Q: What does r2SCAN give for Y₂CuAl₇ [P4mm, No. 99]?
A: The mean atoms-in-molecules (AIM) basin volume for Y is 17.0 Å³, the mean atoms-in-molecules (AIM) basin volume for Cu is 26.8 Å³ and the mean atoms-in-molecules (AIM) basin volume for Al is 17.8 Å³.

In the lab, C8H6Cl3NO (Pc) shows a volume of 12.33 Å³/atom (293 K, diffraction).
Q: What does r2SCAN+rVV10 give for C₈H₆Cl₃NO [Pc, No. 7]?
A: The average volume per atom is 11.5 Å3/atom.

Task: estimate the r2SCAN+rVV10 result for Cs3RbPu2Br9 [C2/m].
Answer: ΔHf -1.98 eV/atom

Task: estimate the r2SCAN + spin-orbit coupling result for Tl₂ScGaCl₆ [R-3, No. 148].
Answer: valence-band spin splitting 0.00 meV, spin-splitting parameter α of the valence band 0.00 eV Å, SOC-induced conduction-band spin splitting 0.00 meV and k-linear conduction-band spin-splitting coefficient 0.00 eV Å

Task: estimate the r2SCAN result for Ba7SiO4(BO3)3Br [P63mc].
Answer: per-atom electron population of the occupied Ba(5p) states 5.9, centroid of the occupied Ba 5p PDOS (E_VBM = 0) -10.99 eV, per-atom electron population of the occupied Si(3p) states 0.9, centroid of the occupied Si 3p PDOS (E_VBM = 0) -3.90 eV, per-atom electron population of the occupied B(2p) states 1.1 and centroid of the occupied B 2p PDOS (E_VBM = 0) -3.74 eV

Task: estimate the r2SCAN result for Hf3Ti3GaSb2 [P-62m].
Answer: electric field gradient Vzz at Hf -16.4 ×10²¹ V/m², η of the EFG at Hf 0.54, Hf NQCC (absolute value) 1333 MHz, highest Hf NQR frequency 277 MHz, electric field gradient Vzz at Ti 0.72 ×10²¹ V/m² and η of the EFG at Ti 0.52

Task: estimate the r2SCAN+U result for spinel Co₃O₄.
Answer: electron effective mass mn* (density of states) 3.2 m_e, Nc at room temperature 1.4e+20 per cm³, energy separation to the next conduction band of the same spin 0.00 eV, effective mass of holes 5.0 m_e, valence band DOS mass 11 m_e and Nv at room temperature 9e+20 per cm³

Q: What does r2SCAN + spin-orbit coupling give for Ba₃SrSb₂O₉ [P-1, No. 2]?
A: The valence-band spin splitting is 0.00 meV, the spin-splitting parameter α of the valence band is 0.00 eV Å, the SOC-induced conduction-band spin splitting is 0.00 meV and the k-linear conduction-band spin-splitting coefficient is 0.00 eV Å.

Task: estimate the r2SCAN result for YVSi [P4/nmm, No. 129].
Answer: on-site magnetic moment m_Y 0.21 μB

Task: estimate the r2SCAN result for BaMg6Al3 [P21/c].
Answer: ρλ product along the least favorable axis 26.4 ×10⁻¹⁶ Ω m²

Q: What does r2SCAN give for Cr₄GaAl [P4/mmm, No. 123]?
A: The fraction of incident sunlight absorbed by an opaque specimen is 48 %, the visible transmittance T_vis at a film thickness of 10 nm is 18 %, the width of the photon-energy range with hyperbolic dispersion is 0.00 eV and the average interband ε₂ between 800 and 2500 nm is 23.

Task: estimate the r2SCAN+rVV10 shifted to the HSE06 gap result for Cu₂SiTe₃ [Cc, No. 9].
Answer: calculated energy difference ΔE (absorption onset minus band gap) 0.18 eV, direct absorption onset at α = 10 μm⁻¹ 1.37 eV, α_dir(589 nm) 23 per μm and theoretical maximum power conversion efficiency of a 0.5 μm thick solar cell from direct absorption 24.8 %